At the GGA-PBE level, tetragonal Zr4CoAs (P4/mcc, no. 124) shows a largest spin moment on one atom of 0.000 μB.
At the PBE+D3(BJ) level, VSnS4 (P3m1) (-2.25% biaxial strain in the (0001) plane) shows a largest spin moment on one atom of 1.075 μB, an energy relative to the unstrained cell of 11.29 meV/atom and a mean in-plane stress, positive in tension of -4.109 GPa.
According to GGA-PBE, Fe12Co10ZnB6 (Fm-3m) has a largest spin moment on one atom of 2.170 μB.
According to rev-vdW-DF2, H12CuPbN2O6 (P-1) has a largest spin moment on one atom of 0.565 μB.
According to r²SCAN, MnFeCo3Ni3 (P-4m2) (-3% biaxial strain in the (001) plane) has a largest spin moment on one atom of 3.553 μB, an energy relative to the unstrained cell of 20.05 meV/atom and a mean in-plane stress, positive in tension of -10.22 GPa.
According to GGA-PBEsol, monoclinic Na4RuIrO6 (C2, no. 5) has a largest spin moment on one atom of 1.499 μB.
At the RPBE level, rhombohedral LaBiFe2O6 (R3, no. 146) (+2% biaxial strain parallel to (0001)) shows a largest spin moment on one atom of 3.748 μB.
At the PBE+U level, Gd2Ni12As4P3 (P-6) shows a largest spin moment on one atom of 6.910 μB.
At the PBE+U level, cubic MgNi3Mn4O12 (Im-3, no. 204) shows a largest spin moment on one atom of 3.030 μB.
At the GGA-PBE level, a 2D slab of VNbSe4 shows a largest spin moment on one atom of 1.712 μB.
At the r²SCAN level, triclinic Fe2Mn3V4O18 (P-1, no. 2) shows a largest spin moment on one atom of 3.960 μB.
At the GGA-PBE level, Cr6Co7Ga16 (Fm-3m) shows a largest spin moment on one atom of 2.580 μB.
According to r²SCAN, tetragonal Ag3NiO3 (P4_2/mnm, no. 136) has a largest spin moment on one atom of 0.000 μB.
At the PBE+U level, hexagonal EuMn6Ga2Sn4 (P6/mmm, no. 191) shows a largest spin moment on one atom of 6.740 μB.
At the PBE+U level, orthorhombic GdAu2Al (Pnma, no. 62) shows a largest spin moment on one atom of 6.940 μB.
According to GGA-PBE, orthorhombic ScMnB3C (Pbam, no. 55) has a largest spin moment on one atom of 0.000 μB.
According to DFT-LDA, TaFeSb (F-43m) (on the lattice of VFeSb) has a largest spin moment on one atom of 0.000 μB.
At the r²SCAN level, monoclinic CdCo2Al2O7 (C2/c, no. 15) shows a largest spin moment on one atom of 2.970 μB.
According to TASK, tetragonal NaMnAs (P4/nmm, no. 129) (+1.2% biaxial strain parallel to (110)) has a largest spin moment on one atom of 4.032 μB. In experiments on unstrained NaMnAs (P4/nmm), the ordered moment is 4.01 μB (for Mn, at 14 K, by neutron diffraction).
At the GGA-PBEsol level, Ru3HgC (Pm-3m) (-2% uniaxial strain along [110]) (remark: doubtful) shows a largest spin moment on one atom of 0.001 μB, an energy relative to the unstrained cell of 5.185 meV/atom and a uniaxial stress, positive in tension of -6.229 GPa.
According to GGA-PBE, cubic Lu2Co21B6 (Fm-3m, no. 225) has a largest spin moment on one atom of 1.660 μB.
At the LAK level, tetragonal TiBrCl (P4/nmm, no. 129) shows a largest spin moment on one atom of 1.742 μB.
According to GGA-PBE, a 2D slab of Cr2I2ClBr3 (in-plane ε_xx = ε_yy = +0.5%) has a largest spin moment on one atom of 2.797 μB, an energy relative to the unstrained cell of 0.105 meV/atom and a mean in-plane stress, positive in tension of 0.191 N/m.
According to GGA-PBE, monoclinic Mn5Cu4As4 (C2/m, no. 12) has a largest spin moment on one atom of 3.310 μB.
At the GGA-PBE level, orthorhombic Ti5MnSn5 (Immm, no. 71) shows a largest spin moment on one atom of 3.210 μB.
At the HSE level, cubic Ba2ZrRuO6 (Fm-3m, no. 225) shows a largest spin moment on one atom of 1.178 μB.
According to DFT-LDA, Li2NiMn3O8 (R-3m) (remark: not the ground state) has a largest spin moment on one atom of 2.568 μB. Experimentally, LiNi0.5Mn1.5O4 (cation-ordered cubic spinel, P4332) has an ordered moment of 2.8 μB (for Mn, 5 K, neutron powder diffraction).
At the PBE+U level, orthorhombic NiVAlO4 (Imma, no. 74) shows a largest spin moment on one atom of 1.870 μB.
At the PBE+U level, monoclinic Cs3MnO3 (P2_1/c, no. 14) shows a largest spin moment on one atom of 3.760 μB.
At the HSEsol level, tetragonal BaFe2HfO6 (P4/mmm, no. 123) (remark: doubtful) shows a largest spin moment on one atom of 3.901 μB.
According to mBJ, grattarolaite (Fe3PO7) (+2.4% biaxial (0001) strain at constant perpendicular cell length) (remark: not the ground state) has a largest spin moment on one atom of 4.178 μB. When unstrained Fe3PO7 (rhombohedral, R3m) is measured, the ordered moment is 4.14 μB (for Fe, neutron powder diffraction).
At the GGA-PBE level, monoclinic Ni2Cu9In9 (P2/m, no. 10) shows a largest spin moment on one atom of 0.000 μB.